r2SCAN predicts that CoMn$_2$ (No. 74) has a bulk modulus of 123 GPa.

PBEsol gives Pd$_4$CoNb (No. 38) a bulk modulus of 212 GPa.

r2SCAN gives CoSrN (No. 63) a bulk modulus of 66 GPa.

r2SCAN+rVV10 predicts that tetragonal SnO has a bulk modulus of 47 GPa. In experiments on it, the bulk modulus is 35 GPa (powder, energy-dispersive X-ray diffraction under pressure).

r2SCAN gives HgNaSb (No. 186) a bulk modulus of 39 GPa.

r2SCAN+rVV10 predicts that La2Th2Pu (I4/mmm) has a bulk modulus of 40 GPa.

r2SCAN gives PaLaB$_8$ (No. 136) a bulk modulus of 197 GPa.

r2SCAN predicts that Cr$_3$Cu$_2$TeS$_4$ (No. 191) has a bulk modulus of 53 GPa.